CsPbCO3F in P-6m2, Ge substituting for C, 1 in 6; r2SCAN0 (remark: doubtful: the cell's symmetry or starting geometry may have kept it from a lower structure); theoretical max. energy gap near E<sub>F</sub>: 5.818 eV; theoretical energy separation between the highest filled and lowest empty states: 5.818 eV [observed: undoped CsPbCO3F (P-6m2): optical gap = 4.15 eV (at an unstated temperature, by UV-visible diffuse reflectance)]
Sr3NbTi2O9 in P-3m1, neutral Ti-on-Sr antisite (site 2 of 2), 30-atom cell, from the pure elements; hybrid DFT (HSE06) (remark: doubtful: it includes the strain energy of another functional's geometry); energy of formation: 3.70 eV
Sc<sub>3</sub>RhPd<sub>2</sub>Ga<sub>3</sub> (10-10) in No. 189, 6.3 Å thin film; DFT (PBEsol); density of states within about 0.2 eV of the Fermi energy: 0.910 states/eV per atom
orthorhombic TiWMo₄Cr₂C₈ in No. 42; MACE-MPA-0 (machine-learned potential); arithmetic mean of the Voigt and Reuss shear moduli: 141.5 GPa; aggregate Young's modulus Y (VRH): 372.4 GPa; Γ-point frequency of the computational cell's topmost phonon branch: 619.8 cm⁻¹; excess enthalpy over a mechanical mixture of Pmm2 WMo<sub>2</sub>CrC<sub>4</sub> and Pmm2 TiMo<sub>2</sub>CrC<sub>4</sub>: -0.634 meV/atom; ν<sub>VRH</sub>: 0.316; longitudinal sound speed in the polycrystalline material: 7.840 km/s
AuCu in R-3m, Pt substituting for Au, 1 in 16; hybrid DFT (HSE06); substitutional energy: -0.33 eV
Mn<sub>3</sub>Rh in No. 221; hybrid DFT (HSE06); density of states within about 0.2 eV of the Fermi energy: 0.614 states/eV per atom; ⟨v<sub>F</sub>⟩: 6.056 10⁵ m/s
Cu3Nb2O8 in P-1, Mo substituting for Nb, 1 in 4; hybrid DFT (HSE06) (remark: not the ground state; doubtful: it includes the strain energy of another functional's geometry); substitutional energy: 3.30 eV
WMo<sub>2</sub>S<sub>6</sub> in No. 8, nanosheet, 4 layers thick; r2SCAN+D3(BJ)+SOC (remark: doubtful); electron affinity χ: 4.55 eV
Ca<sub>2</sub>Pd<sub>4</sub>SnGe<sub>3</sub> in No. 21, zinc-on-germanium substitution (4-fold site), substituted fraction x = 1/9; hybrid DFT (HSE06); density of states within about 0.4 eV of the Fermi energy: 0.381 states/eV per atom
SrIr<sub>2</sub>As<sub>2</sub> in No. 139, aluminum-on-arsenic substitution, substituted fraction x = 1/10; DFT (PBEsol); density of states within about 0.4 eV of the Fermi energy: 0.414 states/eV per atom
MgZrZn<sub>2</sub> (110) in No. 225, 11.5 Å thin film; hybrid DFT (HSE06); density of states within about 0.2 eV of the Fermi energy: 0.400 states/eV per atom
Sc2TiO5 in Cmcm, (001) surface, 10.0 Å film; HSE12s; electron affinity χ: 3.09 eV
Ga<sub>4</sub>Al<sub>3</sub>N<sub>3</sub>P<sub>4</sub> in No. 8, carbon-on-nitrogen substitution (next to 4 Al), substituted fraction x = 1/9; hybrid DFT (HSE06); theoretical energy separation between the highest filled and lowest empty states: 0.000 eV
CsCuF<sub>3</sub> in No. 127; DFT (PBEsol) (remark: doubtful); lowest zone-center optical phonon frequency (negative if imaginary): 25.18 cm⁻¹
IrRh<sub>2</sub>Co<sub>4</sub> in No. 12; DFT-LDA; theoretical electronic band gap: 0.00 eV
YAgSe2 in P-421m, (001) surface, 8.6 Å film; hybrid DFT (HSE06); ⟨d<sub>NN</sub>⟩: 2.721 Å; vertical distance between the film's topmost and bottommost nuclei: 6.812 Å; min. internuclear distance: 2.698 Å
BaCaO2 in Pnma, Sc substituting for Ba, 1 in 8; r2SCAN+D3(BJ) (remark: doubtful: it includes the strain energy of another functional's geometry); substitutional energy: 1.16 eV
La<sub>2</sub>FeZnO<sub>6</sub> in No. 148, strontium-on-lanthanum substitution, substituted fraction x = 1/8; DFT (r2SCAN) (remark: doubtful: the cells may differ in a second way, such as a distortion that only some of them made, so their differences needn't come from the stated change); density of states within about 0.4 eV of the Fermi energy: 0.142 states/eV per atom; degree of spin polarisation around E<sub>F</sub>: 1.94 %
Mg<sub>3</sub>PtPd in No. 63; optPBE-vdW; density of states within about 0.2 eV of the Fermi energy: 0.360 states/eV per atom
tetragonal LiCaUF₈ in I4̄; DFT (r2SCAN); theoretical max. energy gap near E<sub>F</sub>: 2.573 eV; theoretical energy separation between the highest filled and lowest empty states: 1.056 eV
GaAlAs2 in P3m1, neutral As vacancy (site 5 of 6), 48-atom cell; hybrid DFT (HSE06) (remark: doubtful); theoretical max. energy gap near E<sub>F</sub>: 0.334 eV; total magnetic moment per cell: 0.500 μB; largest single-site spin moment (m<sub>max</sub>): 0.040 μB
EuBi2O4Br in P4/mmm; DFT (PBEsol); density of states within about 0.4 eV of the Fermi energy: 0.659 states/eV per atom; degree of spin polarisation around E<sub>F</sub>: 99.78 %; largest single-site spin moment (m<sub>max</sub>): 6.066 μB
MgAl2O4 spinel in Fd-3m, Cu substituting for Al, 1 in 16; rMGGAC; total magnetic moment per cell: 2 μB; largest single-site spin moment (m<sub>max</sub>): 1.063 μB
TiBi<sub>2</sub> (101) in No. 140, 4.5 Å thin film; r2SCAN+rVV10; electron work function: 4.21 eV